First-principles data

[PET-OMat-S (machine-learned potential)] Y2PdCdAl4 in Amm2: heat of formation = -0.55 eV atom⁻¹
[r2SCAN meta-GGA] K₄PtP₂S₈ in P1̄: heat of formation = -1.02 eV atom⁻¹
[HSE06 hybrid DFT] Ti₂SnN in R3̄m: heat of formation = -1.09 eV atom⁻¹
[HSE06+D3(BJ)] Pt₃S₄O₂ in R3: heat of formation = -0.41 eV atom⁻¹
[HSE06 hybrid DFT] Zr₄ZnSn in I422 (remark: doubtful: it includes the strain energy of another functional's geometry): heat of formation = -0.34 eV atom⁻¹
[PET-OMAD-S+D3(BJ) (machine-learned potential)] CdPSeS₂ in C2/m: heat of formation = -0.42 eV atom⁻¹
[rev-vdW-DF2] Hf2Zr2Co4ZnCd in C2 (remark: doubtful: it includes the strain energy of another functional's geometry): heat of formation = -0.32 eV atom⁻¹
[HSE06 hybrid DFT] SrPbO₃ in R3̄: heat of formation = -1.70 eV atom⁻¹ [observed: SrPbO3 (Pnma): formation enthalpy = -949.4 kJ/mol (powder, 298.15 K, isoperibol solution calorimetry in 6M HCl)]
[PET-OMat-S (machine-learned potential)] Nb4CN3 in Cmm2: heat of formation = -0.95 eV atom⁻¹
[r2SCAN meta-GGA] ScAu4Sn in F-43m: heat of formation = -0.24 eV atom⁻¹
[SevenNet-l3i5 (machine-learned potential)] BiScO₂S in P4mm: heat of formation = -1.98 eV atom⁻¹
[PET-MAD-S 1.6 (machine-learned potential)] Cd₂Sn₂SSe₂Te in Pmm2: heat of formation = -0.47 eV atom⁻¹
[DFT-LDA] CaAgSeCl in R-3m: heat of formation = -1.50 eV atom⁻¹
[AM05] ZrMoTi₂Si₄ in Pm: heat of formation = -0.76 eV atom⁻¹
[optB88-vdW] CaAl₂C₂ in P3̄m1 (remark: doubtful: it includes the strain energy of another functional's geometry): heat of formation = -0.43 eV atom⁻¹
[r2SCAN+rVV10] PdAgO₂ in P6₃/mmc: heat of formation = -0.36 eV atom⁻¹
[HSE06 hybrid DFT] TaWNiCu in Pmmm: heat of formation = 0.21 eV atom⁻¹
[SCAN] AlIn2P3 in P6322 (remark: doubtful: it includes the strain energy of another functional's geometry): heat of formation = -0.07 eV atom⁻¹
[MACE-MPA-0 (machine-learned potential)] BaYNO in P4/mmm: heat of formation = -1.77 eV atom⁻¹
[BEEF-vdW] MoSiGe in P3₂12: heat of formation = -0.22 eV atom⁻¹
[HSE06 hybrid DFT] MgMo₂Au₃ in P4/mmm: heat of formation = 0.14 eV atom⁻¹
[PBEsol+D3(BJ)] Sr₂Ca₂Zn₂BiAs₃ in Cm (remark: doubtful: it includes the strain energy of another functional's geometry): heat of formation = -0.92 eV atom⁻¹
[r2SCAN meta-GGA] Hf2TaZr3N6 in R32: heat of formation = -1.77 eV atom⁻¹
[RPA@r2SCAN] BaPd₂ in P6/mmm (remark: doubtful: it includes the strain energy of another functional's geometry): heat of formation = -0.47 eV atom⁻¹